Simulation summary

cubic perovskite SnTiO3 by DFT-PBEsol (remark: doubtful) => me* 0.63 mₑ
orthorhombic LaPtInSi2 (Pmm2), +2% [100] uniaxial strain by PET-OMat-S (machine-learned potential) => atomic volume 20.7 Å³/atom
Ag (Im-3m) by MS2 => atomic volume 16.9 Å³/atom [expt.: Ag (Fm-3m): volume 16.87 Å³/atom (diffraction)]
Cs2SnI6 double perovskite by HSEsol => calculated band-gap energy 0.65 eV
tetragonal BaO2 by DFT-r2SCAN => me* 0.57 mₑ
ScInN2 (R-3m), +3% biaxial strain in the (11-20) plane by DFT-PBEsol => εzz (z normal to the (11-20) plane) -1.491 %
orthorhombic Sn4S3Se (Cmmm) by MACE-MPA-0 (machine-learned potential) => atomic volume 25.8 Å³/atom
MoS2, 2D slab by DFT-HSE06 => calculated minimum vertical band gap 2.153 eV
monoclinic HfO2 (P21/c), +1% biaxial strain in the (010) plane, other dimensions held by DFT-PBEsol => average nearest-neighbor distance 2.080 Å, smallest first-neighbour distance of oxygen 2.045 Å, longest O bond length in the first coordination shell 2.254 Å
cubic BaSrTi2O6 (Fm-3m), +1.5% biaxial strain parallel to (001) by DFT-r2SCAN => calculated band-gap energy 2.13 eV [expt.: Ba0.5Sr0.5TiO3 (alloy, Pm-3m): optical gap 3.2 eV (film, spin-coated at 8000 rpm on Si, annealed at 850 C, Tauc plot from reflectance)]
tetragonal SnSi7 (P-4m2) by DFT-HSE06 => calculated minimum vertical band gap 0.984 eV
hexagonal BN (P-6m2), (0001) in-plane biaxial strain of +2%, no out-of-plane cell relaxation by GW (G0W0 from PBEsol) => calculated band-gap energy 5.78 eV [expt.: unstrained BN (P-6m2): optical gap 6.04 eV (deep-UV cryogenic micro-photoluminescence of the exciton)]